{"formula": "ordered MgSe0.25Te0.75", "sg": "Cm", "xc": "mBJ", "calculated Eg^dir [eV]": 3.078}
{"formula": "Fe3AsO7", "sg": "R3m", "case": "ferromagnetically ordered", "xc": "PBE+U", "total magnetic moment per atom [μB per atom]": 1.36}
{"formula": "Sc5InAlN7", "sg": "Cm", "case": "-2.4% (001) biaxial strain, out-of-plane dimension fixed", "xc": "revTPSS", "calculated band gap [eV]": 0.67}
{"formula": "rock-salt PaC", "xc": "DFT (r2SCAN)", "calculated band gap [eV]": 0.00}
{"formula": "Mg6S2Se3Te", "sg": "P3m1", "xc": "r²SCAN+D3(BJ)", "calculated Eg^dir [eV]": 1.976}
{"formula": "TaNbO5", "sg": "Pm", "case": "-0.75% uniaxial strain along [100]", "xc": "DFT (PBE)", "remark": "doubtful", "electron effective mass m* [m0]": 0.55}
{"formula": "Ti2S3Se", "case": "sheet, -1% uniaxial strain along a shortest lattice vector", "xc": "GFN1-xTB (tight binding)", "strain energy [meV per atom]": 0.549, "2D uniaxial stress σ (positive in tension) [N/m]": -0.487}
{"formula": "Lu2CrN2O2", "sg": "P-6m2", "case": "at 3 GPa", "xc": "DFT (PBEsol)", "total magnetic moment per atom [μB per atom]": 0.20}
{"formula": "HfVO4", "sg": "P21", "xc": "DFT (LDA)", "remark": "doubtful", "mean density of states in a window of roughly ±0.4 eV centred on EF [states/eV per atom]": 0.420, "spin polarization around the Fermi energy [%]": 90.09, "maximum local spin moment [μ_B]": 0.923}
{"formula": "Mo2S2SeTe", "sg": "P3m1", "xc": "DFT (PBE)", "remark": "doubtful: it includes the strain energy of another functional's geometry", "E_form [eV atom⁻¹]": -0.62}
{"formula": "TiMoN", "sg": "I41md", "case": "-2.4% strain applied along the [100] axis", "xc": "DFT (PBEsol)", "unit-cell parameter c [Å]": 8.235, "mass density [g cm⁻³]": 7.385, "mean nearest-neighbour (NN) spacing [Å]": 2.040, "shortest N–X distance (X in the first shell) [Å]": 2.016, "maximum first-shell bond length around nitrogen [Å]": 2.109, "average Poisson strain [%]": 1.246}
{"formula": "BaMnO3", "sg": "P63mc", "case": "ferromagnetically ordered", "xc": "DFT (PBEsol)", "volume [Å³/atom]": 13.4, "expt.": "BaMnO3 (P63/mmc): volume 13.54 Å³/atom (diffraction)"}
{"formula": "Nb3CN2", "sg": "C2/m", "case": "+2.4% strain applied along the [001] axis", "xc": "DFT (r2SCAN)", "mean density of states in a window of roughly ±0.4 eV centred on EF [states/eV per atom]": 0.368, "strain energy [meV per atom]": 7.277, "axial stress under uniaxial loading (tensile positive) [GPa]": 8.611}
{"formula": "MgLa6In", "sg": "P4/mmm", "xc": "PET-OMAD-S (machine-learned potential)", "E_form [eV atom⁻¹]": -0.25}
{"formula": "monoclinic Na2CO3", "case": "biaxially strained by -0.75% in the (001) plane", "xc": "DFT (PBEsol)", "volume [Å³/atom]": 11.4, "expt.": "unstrained Na2CO3 (C2/m): volume 11.56 Å³/atom (295 K, diffraction)"}
{"formula": "K2VNbO6", "sg": "Fm-3m", "xc": "rSCAN", "volume [Å³/atom]": 11.9}